Simulation summary

According to r2SCAN, FrOsF6 (R-3m) (-2% biaxial strain in the (10-10) plane) has a theoretical band gap E_g of 2.13 eV.
According to PBEsol+D3(BJ), Cs2KCuF6 double perovskite has a total magnetic moment per atom of 0.20 μB/atom.
At the PBEsol level, orthorhombic Cu1 Ir1 Sc2 (Immm) shows an electronic density of states near the Fermi level (within about 0.4 eV) of 0.599 states/eV per atom.
At the BEEF-vdW level, monoclinic Cd1 Cu2 Ge1 S1 Se3 (Cm) (remark: without LO-TO splitting) shows a top zone-centre optical mode of 308 cm^-1.
At the HSE06 level, α-cristobalite germanium dioxide (P41212) (+1% biaxial strain in the (110) plane) shows a theoretical lowest direct band-gap energy E_dir of 5.467 eV. As measured, unstrained GeO2 (rutile, P42/mnm) has a band gap of 4.68 eV (10 K, optical absorption).
According to PBEsol, orthorhombic La1 O4 W1 (Cmmm) has an atomic volume of 14.2 Å³/atom.
At the PET-OMat-S (machine-learned potential) level, orthorhombic Be1 Cd2 O3 (Imm2) shows an atomic volume of 12.9 Å³/atom.
At the LDA level, YCuP2 (I-4m2) shows a formation enthalpy of -0.90 eV/atom.
At the PBEsol level, NbZn2Ag (P4/mmm) shows an elastic constant C13 of 113.7 GPa, an elastic constant C33 of 164.9 GPa, an elastic constant C44 of 88.02 GPa, a Drude plasma energy ħω_p averaged over directions of 5.707 eV, a Drude ħω_p (ab-plane component) of 6.221 eV and an intraband plasma frequency ω_p (E ∥ c) of 4.505 eV.
According to DD-r2SCANH, tetragonal ordered Mg0.5Zn0.5Te (P-4m2) (+1.2% uniaxial strain along [001]) has a theoretical band gap E_g of 2.83 eV.
At the rVV10 level, monoclinic Au1 Br4 Tl1 (C2/m) (-1.5% biaxial strain in the (010) plane) (remark: without LO-TO splitting) shows a top zone-centre optical mode of 223 cm^-1.
According to r2SCAN, cubic Ga1 Mg4 Nb1 O8 (F-43m) (remark: doubtful) has an effective mass of electrons of 2.98 mₑ.
At the r2SCAN level, tetragonal Cu1 In2 (I4/mcm) (on the lattice of AuIn2) shows a softest optical mode frequency at q = 0 (negative if unstable) of 30.41 cm^-1.
At the BEEF-vdW level, Au3TaS3Te (R3m) shows an orientationally averaged effective hole mass (harmonic average) of 0.577 mₑ.
According to SOGGA11-X, wurtzite silicon carbide (+0.5% uniaxial strain along [11-20]) has a theoretical lowest direct band-gap energy E_dir of 6.992 eV. In the lab, unstrained SiC (3C, F-43m) shows a smallest direct gap of 6.0 eV (298 K).
At the DD-PBE0 level, orthorhombic C1 N1 Rb1 (Pmmn) shows a theoretical lowest direct band-gap energy E_dir of 10.20 eV.
At the r2SCAN level, NbMoSeTe3 (P3m1) (-1.5% biaxial strain in the (0001) plane) shows a total magnetic moment per atom of 0.14 μB/atom.
At the r2SCAN level, rhombohedral Mg2 Nb1 O6 Y1 (R3) (remark: without LO-TO splitting) shows a top zone-centre optical mode of 740 cm^-1.
At the r2SCAN+D3(BJ) level, Zr2SSeTe2 (P3m1) shows an atomic volume of 27.5 Å³/atom.
According to HSE12, hexagonal Ga1 Mg1 Pd1 (P-6m2) has an atomic volume of 16.5 Å³/atom.
At the PBEsol level, MgCdZnTe3 (Imm2) shows an orientationally averaged effective hole mass (harmonic average) of 0.261 mₑ, a G_H of 15.27 GPa, a Hill-averaged Young's modulus of 40.85 GPa, a Voigt-Reuss-Hill Poisson ratio ν_VRH of 0.338 and a longitudinal wave speed c_L in a polycrystal of 3.495 km s⁻¹.
According to MACE-MPA-0 (machine-learned potential), monoclinic Mo5 Sc1 (C2/m) (at 6 GPa) has an atomic volume of 16.0 Å³/atom.
At the r2SCAN level, rhombohedral vanadium aluminum carbide (R-3m) shows a ρλ figure of merit for c-axis transport of 10.45 10⁻¹⁶ Ω m².
At the PBEsol level, HgSb2S4 (C2/m) (remark: doubtful) shows an orientationally averaged effective hole mass (harmonic average) of 0.513 mₑ.